Calculations on Ni$_{2}$PdTiGe$_{4}$ (Pm) with PBEsol yield a formation energy from the elements of -0.33 eV per atom.

With PBEsol, we obtain for a two-dimensional crystal of ScGe$_{2}$SbS$_{5}$ (remark: doubtful) an ionization potential (IP) of 6.41 eV.

Calculations on Zn$_{2}$CaP$_{2}$ (P$\bar{3}$m1) (+1.5% biaxial strain in the (11-20) plane) with PET-OMAD-S+D3(BJ) (machine-learned potential) yield a volume per atom of 18.1 Å³ per atom. In the lab, unstrained Zn2CaP2 (P-3m1) shows a volume of 19.31 Å³/atom (diffraction).

Calculations on KLaRuO4 (I4mm) with PBEsol yield a volume per atom of 13.2 Å³ per atom.

With PBEsol, we obtain for In2AlGaO6 (Cm) (+1.6% biaxial strain in the (001) plane) a distance from Ga to its farthest first-shell neighbor of 1.916 Å and a relative change in the (001) interplanar spacing of -0.515 %.

Calculations on Pb$_{3}$Ag (Pm$\bar{3}$m) with PBE yield a Hill-averaged Poisson ratio of 0.398, a longitudinal acoustic velocity (polycrystalline average) of 2.328 km/s, a transverse sound velocity v$_{t}$ of the polycrystalline aggregate of 0.960 km/s and a θ$_{D}$ from elastic constants of 106.0 K.

With PET-OMat-S (machine-learned potential), we obtain for TiGe (F$\bar{4}$3m) (remark: doubtful: the cell is unstable against strain in DFT) a single-crystal elastic constant C11 of 55.49 GPa, a single-crystal elastic constant C12 of 62.21 GPa and a single-crystal elastic constant C44 of -8.94 GPa.

With PBEsol, we obtain for ZrRbCsF$_{6}$ (P3m1) a volume per atom of 18.3 Å³ per atom.

With PBE+U, we obtain for As2V2O7 (P21/c) a volume per atom of 12.9 Å³ per atom.

With GW (G0W0@LDA), we obtain for wurtzite AlN (P63mc) a calculated E$_{g}$ of 5.69 eV. Experimentally, it has a band gap of 6.2 eV (2H, direct).

With r2SCAN+rVV10, we obtain for SnMo$_{3}$Se$_{8}$ (P$\bar{6}$m2) a volume per atom of 21.9 Å³ per atom.

Calculations on a two-dimensional crystal of Ni$_{2}$PClBr$_{2}$ (+3% uniaxial strain in its plane, at right angles to a shortest lattice vector) with PBEsol yield a unit-cell parameter a of 3.447 Å, a lattice parameter b of 4.791 Å, a mean NN distance of 2.314 Å, a geometric thickness (center to center of the outermost atoms) of 5.137 Å, a minimum first-shell distance around Br of 2.374 Å and a distance from Br to its farthest first-shell neighbor of 2.399 Å.

With BLYP, we obtain for SnAuNi$_{2}$ (Fm$\bar{3}$m) a formation energy from the elements of 0.01 eV per atom.

With PBE, we obtain for GePb$_{3}$C$_{3}$Sn (Pm) (-2% biaxial strain in the (100) plane) a volume per atom of 21.5 Å³ per atom.

With PBE, we obtain for alpha-MnTe (P63/mmc) (-4.5% uniaxial strain along [0001]) a magnetic moment per atom of 0.00 μB/atom.

Calculations on 3R-molybdenum disulfide (+2.25% biaxial strain in the (0001) plane, other dimensions held) with MACE-MPA-0+D3(BJ) (machine-learned potential) yield a lowest ω$_{opt}$(Γ) (< 0 if imaginary) of 275.1 cm-1.